Computed values

- Al22CuFe11 (#123): r2SCAN E_f -0.25 eV/atom
- Ag3SbO3 (P-31m): r²SCAN+rVV10 volumetric mass density 7.79 g/cm³, energy above the lowest-energy combination of other phases 19 meV atom⁻¹, cohesive energy 3.81 eV/atom, DOS at the Fermi level 0.08 per eV per atom
- tungsten triselenide (WSe3) (#71): r²SCAN+rVV10 E_f -0.14 eV/atom
- BaSe4V (#1): r2SCAN largest atomic magnetic moment 1.36 μ_B, magnetization 0.00 T
- As3RhZn3 (#4): r²SCAN+rVV10 mean atomic volume 18.7 Å^3/atom
- Cd3IrO6 (#206): HSE06 computed band gap Eg 1.36 eV
- Zn3GeO5 (P21/c): r2SCAN mean atomic volume 13.0 Å^3/atom
- Ca3IrO6 (#14): r2SCAN bulk modulus B 129 GPa
- CCoO6W (#7): r²SCAN+U+rVV10 volumetric mass density 5.51 g/cm³, energy above the lowest-energy combination of other phases 57 meV atom⁻¹
- In9Ni4Y11 (#65): PBEsol+DMFT at 600 K with a fixed double counting, paramagnetic gap in the paramagnetic DMFT spectral function 0.0 eV, ratio of the DMFT effective mass to the band mass 1.03, DMFT Sommerfeld coefficient per mole of formula units 29.3 mJ/(mol K²), maximum root-mean-square z component of the instantaneous local moment in DMFT 1.01 μ_B, largest persistent on-site moment along one axis in the paramagnetic DMFT solution 0.04 μ_B
- germanium (Ge) (#206): r2SCAN mean atomic volume 21.1 Å^3/atom; vs experiment: Ge (Fd-3m): volume = 22.64 Å³/atom (298 K, diffraction)
- sodium aluminum dioxide (NaAlO2) (#33): HSE06 computed band gap Eg 5.75 eV
- Co2O6Sr3 (#167): r²SCAN+U magnetic moment per atom 0.00 μB per atom; vs experiment: saturation moment per atom = 0.4091 μB (powder, in a saturating field, SQUID magnetometry)
- CrFeGe (#129), no spin: r2SCAN E_f 0.38 eV/atom
- LiFe3Ni3SiP3 (P-6m2): r2SCAN E_f -0.42 eV/atom
- As4CdGeIn2 (#121): r²SCAN+rVV10, quasi-harmonic to first order mean linear thermal expansion coefficient at 300 K from r2SCAN 5.6 10⁻⁶/K, average linear thermal expansion coefficient from 300 to 1000 K calculated with r2SCAN 6.1 10⁻⁶/K, r2SCAN Grüneisen parameter γ at 300 K 0.70, isochoric temperature derivative of pressure at 300 K from r2SCAN 1.03 MPa/K
- Bi2TaTi (#129): r²SCAN+rVV10 largest atomic magnetic moment 1.18 μ_B, magnetization 0.00 T, Fermi-level spin polarization magnitude 0.00 %, energy of the lowest non-ferromagnetic order relative to the ferromagnetic state -45 meV per magnetic atom
- AgInTe4Zr (#6): r²SCAN+rVV10 mean atomic volume 32.1 Å^3/atom
- BiCoS5Y (#2): r²SCAN+rVV10 volumetric mass density 5.33 g/cm³, energy above the lowest-energy combination of other phases 71 meV atom⁻¹, cohesive energy 4.43 eV/atom, DOS at the Fermi level 0.07 per eV per atom
- CuVF4 (P21): r²SCAN+U mean atomic volume 13.1 Å^3/atom
- Al2O6V3 (#70): r²SCAN+U shear modulus G 111 GPa, modulus of elasticity 276 GPa
- calcium ferrite-type CaAl2O4(110): r2SCAN surface energy σ 1.70 J/m2
- Al5C6CrTa12 (#189): r2SCAN E_f -0.53 eV/atom
- V9Cr3Cu3Ga4SiC4 (R3), no spin: r2SCAN mean atomic volume 11.4 Å^3/atom
- ferric fluoride (FeF3) (#140): r²SCAN+U mean atomic volume 13.9 Å^3/atom; vs experiment: FeF3 (R-3c): volume = 12.98 Å³/atom (diffraction)
- Co2GaS6Ta (#11): r²SCAN+rVV10 volumetric mass density 5.45 g/cm³, energy above the lowest-energy combination of other phases 68 meV atom⁻¹, cohesive energy 4.74 eV/atom
- AsGe2In(116) (#122): r²SCAN+rVV10 surface energy σ 0.73 J/m2
- Al3Fe2Pd (#12): r2SCAN shear modulus G 63 GPa, modulus of elasticity 165 GPa
- Al3Si (#11): r2SCAN mean atomic volume 17.9 Å^3/atom
- Mn7Rh8Sb (#221): r²SCAN+rVV10 mean atomic volume 14.2 Å^3/atom
- BTa3 (#86): r2SCAN E_f -0.38 eV/atom
- Ca2LaNSn (#123): r2SCAN magnetic moment per atom 0.00 μB per atom